Simulation summary

Q: What does DFT (LDA) give for ordered Sc₀.₅In₀.₅N (space group C2/m, #12) ((001) biaxial strain, ε = -1%)?
A: The V/N is 11.6 Å3/atom.

Task: estimate the MACE-MPA-0 (machine-learned potential) result for a two-dimensional crystal of InNbS₃ (-0.75% equibiaxial in-plane strain).
Answer: total energy per atom referenced to zero strain 0.632 meV/atom and mean in-plane stress (σxx + σyy)/2 (negative in compression) -0.514 N/m

Q: What does SevenNet-l3i5 (machine-learned potential) give for CoCuIn (space group P3m1, #156)?
A: The ΔHf is 0.14 eV per atom.

Q: What does DFT-PBE give for HfGe₃O₈ (space group P2/m, #10)?
A: The D_calc is 6.921 g/cm3, the mean nearest-neighbour distance is 1.939 Å, the lattice constant a is 4.574 Å, the unit-cell edge length b is 2.999 Å, the unit-cell parameter c is 9.173 Å and the β (conventional cell) is 90.34 deg.

Q: What does Tersoff (force field) give for α-cristobalite SiO₂ (space group P4₁2₁2, #92) ((100) biaxial strain, ε = -1%)?
A: The V/N is 15.1 Å3/atom.
Experiment gives unstrained SiO2 (P41212) a volume of 14.35 Å³/atom (diffraction).

Task: estimate the DFT-PBEsol result for KCrAs₂O₇ (space group C2, #5) ((001) biaxial strain, ε = -3%).
Answer: magnetization M 0.27 μB/atom

Task: estimate the DFT (LDA) result for Tl₃SbBr₆ (space group Fm3̄m, #225) (at a pressure of 6 GPa).
Answer: theoretical band-gap energy 0.00 eV

Task: estimate the optB88-vdW result for NbAl₅ (space group P6₃22, #182) (+1.6% uniaxial strain parallel to [0001]) (remark: doubtful: the average over energy may be far from the value at the Fermi level itself, and can even change the other way).
Answer: DOS within ~0.4 eV of EF 0.511 states/eV per atom

Q: What does DFT-r2SCAN give for MoBiI (space group P-6m2) (remark: doubtful: it includes the strain energy of another functional's geometry)?
A: The ΔHf is 0.41 eV per atom.

Task: estimate the DFT-PBEsol result for tetragonal LaOCl (space group P4/nmm, #129).
Answer: lowest Γ-point phonon frequency excluding acoustic modes (imaginary reported as negative) 115.0 1/cm, orientationally averaged electronic relative permittivity εr,∞ 4.478, isotropically averaged refractive index n(λ → ∞) 2.116 and birefringence n∥ − n⊥ relative to the optic axis -0.051

Q: What does DFT-PBEsol give for GeCSe₄ (space group C2/m, #12)?
A: The ΔHf is 0.38 eV per atom.

Task: estimate the rSCAN result for ordered Ba₀.₅Sr₀.₅RuO₃ (space group Amm2, #38) ((010) biaxial strain, ε = -0.5%).
Answer: DOS within ~0.2 eV of EF 0.535 states/eV per atom

Task: estimate the DFT (LDA) result for CaBe₂As₂ (space group P3̄m1, #164).
Answer: D_calc 4.112 g/cm3, mean nearest-neighbour distance 2.411 Å, lattice constant a 3.816 Å, unit-cell parameter c 6.659 Å and average distance from the Ca site to its 6 nearest neighbors 2.881 Å
As measured, it has a = 3.876 Å (Guinier powder X-ray diffraction).

Q: What does DFT (LDA) give for ordered InP₀.₅As₀.₅ (space group P4̄m2, #115)?
A: The V/N is 26.1 Å3/atom.

Q: What does DFT-PBE give for Hf₂Zr₃CN₄ (space group I4mm, #107) (+2% uniaxial strain parallel to [110])?
A: The DOS within ~0.2 eV of EF is 0.310 states/eV per atom, the total energy per atom referenced to zero strain is 6.686 meV/atom and the uniaxial stress σ (positive in tension) is 8.689 GPa.

Q: What does MACE-MPA-0 (machine-learned potential) give for Ti₃Co₂Al₂ (space group C2/m, #12)?
A: The ΔHf is -0.35 eV per atom.

Q: What does DFT-PBEsol give for a two-dimensional crystal of ZrPtS₄ (uniaxial ΔL/L0 = +1% along the in-plane direction orthogonal to a shortest lattice vector)?
A: The lowest Γ-point phonon frequency excluding acoustic modes (imaginary reported as negative) is -131.6 1/cm.

Task: estimate the DFT (LDA) result for BeZnSeTe (space group Pmm2) (+2.4% biaxial strain in the (100) plane).
Answer: V/N 22.3 Å3/atom

Q: What does PET-MAD-S 1.6 (machine-learned potential) give for CdPb₃STe₃ (space group Pmm2, #25)?
A: The ΔHf is -0.39 eV per atom.

Task: estimate the DFT (LDA) result for Sr₂ZrPbO₆ (space group P4/mmm, #123) (cell parameters taken from Sr₂ZrTiO₆).
Answer: mean nearest-neighbour distance 2.143 Å and average distance from the Pb site to its 6 nearest neighbors 2.010 Å

Task: estimate the PBE0@PBE result for a two-dimensional crystal of AlCl₃ (+1% equibiaxial in-plane strain).
Answer: theoretical smallest valence-to-conduction band gap at the same k-point 7.896 eV

Task: estimate the MACE-MPA-0 (machine-learned potential) result for Cd₃In₂GeO₈ (space group Cm, #8).
Answer: lowest Γ-point phonon frequency excluding acoustic modes (imaginary reported as negative) 48.47 1/cm

Task: estimate the DFT-PBE result for Ca2Fe21B6 (space group Fm-3m).
Answer: theoretical E_CBM − E_VBM over the mesh k-points only (may exceed the true Eg, taken as 0 if below 0.1 eV) 0.00 eV

Task: estimate the PET-OMat-S (machine-learned potential) result for HfGe2NbO8 (space group C222) (+1.2% uniaxial strain along [010]).
Answer: V/N 12.8 Å3/atom